We ran DFT (PBEsol) on a neutral interstitial H atom (H(i)) in tin(IV) sulfide [I-42d] (30-atom cell, Sn-rich) (remark: doubtful: it includes the strain energy of another functional's geometry) and found that its formation enthalpy is 0.7 eV.

We ran PBE+D3(BJ) on B4N2AsP [P1] (remark: doubtful: it relaxed to a cell whose proportions differ from the given one's by over 8%) and found that its density of electronic states g(E) within roughly 0.4 eV on either side of the Fermi level is 0.140 states/eV per atom and its mixing enthalpy with respect to Cm B2NP and Cm B2NAs is 6.443 meV atom⁻¹.

When the (11-20) TiWC surface [P3m1] (7.5 Å film) is calculated with DFT (PBEsol), the mean NN distance is 2.053 Å, the film thickness (nucleus to nucleus) is 5.968 Å and the shortest interatomic distance is 1.998 Å.

We ran DFT (PBEsol) on the (100) surface of InScO3 [C2/m] (11.5 Å film) and found that its theoretical minimum vertical band gap is 2.158 eV.

We ran vdW-DF2 on neutral antisite Mg on the Zn sublattice (Mg(Zn)) in Mg2CdZnS4 [R3m] (32-atom cell) and found that its theoretical maximum bandgap in the neighbourhood of the Fermi energy is 2.198 eV and its theoretical HOMO-LUMO energy gap ΔEHL is 2.198 eV.

We ran DFT (PBE) on ZrMoTe8 [P422] and found that its average volume per atom is 30 Å³/atom.

When ordered InP0.5Sb0.5 [P3m1] is calculated with HSE06+D3(BJ), the theoretical VBM–CBM gap is 0.0 eV.

When Si2GeO6 [C222] is calculated with r2SCAN meta-GGA, the electron band mass is 0.54 mₑ.

We ran r2SCAN meta-GGA on the (010) ZnAsS surface [Pnma] (3.7 Å film) and found that its γ_surf is 0.3 J m-2.

We ran PET-OMat-S+D3(BJ) (machine-learned potential) on CdZn2S2Se [P3m1] and found that its average volume per atom is 22 Å³/atom.

When a neutral missing Sc atom (v(Sc)) in Sc2AlN3 [I4/mmm] (30-atom cell, from the pure elements) is calculated with PET-OMat-S (machine-learned potential), the formation enthalpy is 8.8 eV.

We ran r2SCAN meta-GGA on TlTaS3 [Pnma] and found that its lattice parameter along the a axis is 9.322 Å, its cell parameter along the b axis is 3.524 Å, its cell length c is 14.46 Å, its ρ is 6.731 g/cc, its mean NN distance is 2.511 Å and its shortest interatomic distance is 2.241 Å. When it is measured, a = 9.228, b = 3.503, c = 14.209 Å (diffraction, on the paper's own axes).

When the (001) surface of stishovite (SiO2) [P42/mnm] (6.7 Å film) is calculated with PBE+D4, the γ_surf is 3.2 J m-2. In the lab, SiO2 (amorphous) shows a mean surface energy of 0.259 J/m² (296 K, heat of solution).

We ran DFT-LDA on the (010) TaNbAsP surface [Imm2] (3.4 Å film) (remark: doubtful) and found that its work function φ is 5.1 eV.

When the (11-20) surface of Na6SbBi [P-6m2] (10.7 Å film) is calculated with HSE06 hybrid DFT, the theoretical VBM–CBM gap is 0.8 eV.

We ran DFT (PBE) on the (010) FeB-type titanium monosilicide surface [Pnma] (3.6 Å film) and found that its density of electronic states g(E) within roughly 0.2 eV on either side of the Fermi level is 0.812 states/eV per atom.

When the (0001) surface of beta-Ge3N4 [P63/m] (7.8 Å film) is calculated with SCAN, the EA is 5.3 eV.

We ran HSE06 hybrid DFT on the (11-20) surface of Ga3As2Sb [P3m1] (6.2 Å film) and found that its EA is 4.6 eV.

We ran DFT (PBE) on Pb2HfSnO6 [Amm2] and found that its lattice parameter along the a axis is 4.162 Å, its cell parameter along the b axis is 8.277 Å and its cell length c is 8.346 Å.

We ran SevenNet-0 (machine-learned potential) on a substitutional Mn impurity (Mn(Al)) in hcp aluminum (1 in 48) and found that its substitution energy E_sub is -0.9 eV.

When a (100) thin film of IrCoGeSi (about 14 Å thick (on the ordered crystal's own axes), with Ta for the outermost Ge) is calculated with RPBE, the work function φ is 3.9 eV.

When Ti substituting for Ta in TaNb4N5 [P-6m2] (1 in 4) is calculated with r2SCAN meta-GGA, the density of electronic states g(E) within roughly 0.4 eV on either side of the Fermi level is 0.198 states/eV per atom.

When a substitutional Cd impurity (Cd(Au)) in hcp gold [P63/mmc] (1 in 36) is calculated with MACE-MPA-0 (machine-learned potential), the substitution energy E_sub is -0.5 eV.

We ran PET-MAD-S 1.6 (machine-learned potential) on AuCuSn2 [Imm2] (remark: without LO-TO splitting) and found that its highest-frequency Γ mode without LO–TO splitting is 221 cm⁻¹.

When ThPd [Pnma] is calculated with DFT (PBEsol), the density of electronic states g(E) within roughly 0.2 eV on either side of the Fermi level is 0.865 states/eV per atom.

We ran DFT (PBEsol) on rock-salt hafnium monocarbide [Fm-3m] and found that its lattice parameter along the a axis is 4.605 Å, its ρ is 12.96 g/cc, its mean NN distance is 2.303 Å and its mean nearest-neighbour (NN) distance of hafnium for a coordination number of 6 is 2.303 Å. In the lab, it shows a = 4.65 Å (fcc) and a density of 12.7 g/cm³ (face-centred cubic, theoretical density).

When tetragonal strontium zirconium oxide is calculated with r2SCAN+D3(BJ)-ATM, the ⟨ε∞⟩ is 4.248, the long-wavelength index of refraction (isotropic average) is 2.061 and the birefringence (ne − no) is 0.028.

We ran DFT (PBE) on K2TaNbO6 [Fm-3m] and found that its electron band mass is 0.40 mₑ.

When the (100) ordered Hf0.5Ti0.5N surface [P4/nmm] (6.3 Å film) is calculated with DFT (PBE), the density of electronic states g(E) within roughly 0.2 eV on either side of the Fermi level is 0.541 states/eV per atom.

We ran DFT (PBEsol) on the (11-20) InNbSi2 surface [R3m] (6.9 Å film) and found that its work function φ is 4.6 eV.

We ran DFT (PBEsol) on the (10-10) surface of SnSiGe2 [P63mc] (3.6 Å film, hydrogen-capped) and found that its slab thickness between the outermost non-H nuclei is 2.333 Å and its minimum pair distance r_min (H atoms omitted) is 2.403 Å.

We ran DFT (PBE) on HfZr2W3N6 [P3] and found that its density of electronic states g(E) within roughly 0.4 eV on either side of the Fermi level is 0.148 states/eV per atom.